Calculated properties

1. orthorhombic scandium oxychloride in Pmmn, #59, two-dimensional (2D) nanosheet, number of layers: 1: SevenNet-l3i5+D3(BJ) (machine-learned potential) energy of formation -3.02 eV per atom
2. Sr2SnS3 in C2/c: SevenNet-l3i5 (machine-learned potential) volume 27.3 Å³ per atom
3. orthorhombic Ga₄NAs₃ in Amm2, #38, neutral arsenic monovacancy (site 2 of 2), 32-atom supercell: DFT (LDA) density of states within about 0.4 eV of the Fermi level 0.110 states/eV per atom
4. monoclinic scandium vanadate in C2/c, #15, iridium incorporated on the vanadium sublattice, 1 out of 4: DFT-PBEsol (remark: doubtful: it relaxed to a cell whose proportions differ from the given one's by over 8%) computed widest gap near the Fermi level 0.506 eV, computed gap between filled and empty levels 0.076 eV [measured: undoped ScVO4 (I41/amd): optical gap 3.49 eV (77 K, lowest band of the luminescence excitation spectrum)]